GdVO<sub>4</sub> (space group I4<sub>1</sub>/amd)
functional: HSE06
largest spin moment on one atom: 6.843 μB

Rb<sub>2</sub>VBr<sub>5</sub> (space group I4mm), -1.6% uniaxial strain along [001]
functional: PBEsol+SOC
largest spin moment on one atom: 1.887 μB
largest orbital moment on one atom, in size: 0.182 μB

C<sub>4</sub>H<sub>12</sub>Br<sub>4</sub>FeAs (space group F-43m)
functional: r²SCAN
largest spin moment on one atom: 3.837 μB

MgV2O5 (space group Cmcm)
functional: GGA-PBEsol
largest spin moment on one atom: 0.984 μB

Sc<sub>3</sub>CrHf<sub>3</sub>N<sub>8</sub> (space group R-3m)
functional: HSEsol
largest spin moment on one atom: 2.701 μB

Mn3MoO6 (space group R-3)
functional: HSE06
largest spin moment on one atom: 4.079 μB
median energy of the optical transitions: 2.315 eV

Cr2Al (space group P-3m1), spins up-up-down
functional: WC
largest spin moment on one atom: 0.000 μB
energy relative to the parallel start: 0.000 meV per Cr atom
experiment: Cr2Al (tetragonal MoSi2 type, I4/mmm): ordered moment = 1.06 μB (for Cr, 298 K, powder neutron diffraction)

Fe7Pb7F34 (space group C2/m)
functional: LDA
remark: not the ground state
largest spin moment on one atom: 4.097 μB

VMoO<sub>5</sub> (space group P4/n)
functional: SCAN
largest spin moment on one atom: 0.967 μB
experiment: ordered moment = 0.41 μB (for V, 2 K, neutron powder diffraction)

MgAg<sub>2</sub>MnO<sub>4</sub> (space group P2/m), -1.5% biaxial strain in the (001) plane
functional: N12
largest spin moment on one atom: 2.633 μB
energy relative to the unstrained cell: 4.808 meV/atom
mean in-plane stress, positive in tension: -4.156 GPa

RbCuMnTe<sub>2</sub> (space group I-4m2), -2.4% uniaxial strain along [001]
functional: SCAN+rVV10
largest spin moment on one atom: 4.284 μB
energy relative to the unstrained cell: 1.581 meV/atom
uniaxial stress, positive in tension: -0.707 GPa

Sn<sub>2</sub>VTe<sub>4</sub> (space group P-1)
functional: r²SCAN
largest spin moment on one atom: 2.628 μB

NaMoIn<sub>2</sub>F<sub>6</sub> (space group P4/mmm), P4/mmm order with 67% unlike pairs
functional: LDA
largest spin moment on one atom: 2.332 μB

FeCo<sub>2</sub>B (space group Pnma), +1% biaxial strain in the (100) plane
functional: TASK
remark: doubtful: the run may have ended in a false, metastable or unconverged electronic or spin state
largest spin moment on one atom: 2.857 μB

FeZnPb<sub>2</sub>O<sub>6</sub> (space group R3)
functional: HSE06
largest spin moment on one atom: 4.146 μB

FeS<sub>6</sub>F<sub>2</sub> (space group P-1), spins alternating (100) planes
functional: rev-vdW-DF2
largest spin moment on one atom: 3.480 μB
energy relative to the ferromagnetic start: -19.53 meV per Fe atom

VHfS<sub>2</sub>Se<sub>2</sub> (space group C2/m)
functional: HSE06
largest spin moment on one atom: 1.576 μB

Cu<sub>2</sub>MnSiS<sub>3</sub>Se (space group Cm), at 7.5 GPa
functional: r²SCAN
largest spin moment on one atom: 4.265 μB

Pt2VS6 (space group C2/m), on the lattice of Pt2TaS6
functional: HSE06
largest spin moment on one atom: 1.106 μB

C<sub>14</sub>H<sub>10</sub>Cl<sub>4</sub>FeO<sub>2</sub>S<sub>7</sub> (space group P-1), at 4 GPa
functional: r²SCAN+D3(BJ)+SOC
largest spin moment on one atom: 3.859 μB
largest orbital moment on one atom, in size: 0.025 μB

IrIn<sub>2</sub>BiO<sub>8</sub> (space group Cmmm)
functional: r²SCAN
largest spin moment on one atom: 1.141 μB

C<sub>12</sub>H<sub>12</sub>Br<sub>2</sub>Cl<sub>2</sub>CuN<sub>2</sub> (space group P-1), +3% biaxial strain in the (001) plane
functional: HSE06+D3
largest spin moment on one atom: 0.584 μB

TiTa4Fe5 (space group P4/mmm)
functional: GGA-PBEsol
largest spin moment on one atom: 1.130 μB

Ba<sub>4</sub>NiAgO<sub>8</sub> (space group Cmmm)
functional: HSE06
largest spin moment on one atom: 0.136 μB

VHfS<sub>4</sub> (space group I-4), spins ferromagnetic
functional: PBEsol+SOC
largest spin moment on one atom: 0.868 μB
largest orbital moment on one atom, in size: 0.037 μB

Co2Ga2Se5 (space group P-3m1), at 1.5 GPa
functional: HISS
largest spin moment on one atom: 1.439 μB

FeSn<sub>2</sub>TaO<sub>8</sub> (space group Immm)
functional: HSE06
remark: not the ground state
largest spin moment on one atom: 4.186 μB

PuSi<sub>3</sub> (space group P4/mmm)
functional: HSE06
remark: doubtful: the result may have an error that comes from the set-up or the analysis
largest spin moment on one atom: 4.559 μB

Ba2UMnS6 (space group Fm-3m), +0.5% uniaxial strain along [110]
functional: GGA-PBEsol
largest spin moment on one atom: 3.642 μB
energy relative to the unstrained cell: 0.133 meV/atom
uniaxial stress, positive in tension: 0.360 GPa

OsTlBr6 (space group R-3m), -1.5% uniaxial strain along [11-20]
functional: HSE06
largest spin moment on one atom: 2.117 μB

MnBeSe<sub>2</sub> (space group P-4m2), spins up-up-down
functional: GGA-PBEsol
largest spin moment on one atom: 4.136 μB
energy relative to the parallel start: -175.2 meV per Mn atom

K2AgMnBr6 (space group C2/m), ferromagnetic
functional: GGA-PBEsol
largest spin moment on one atom: 3.823 μB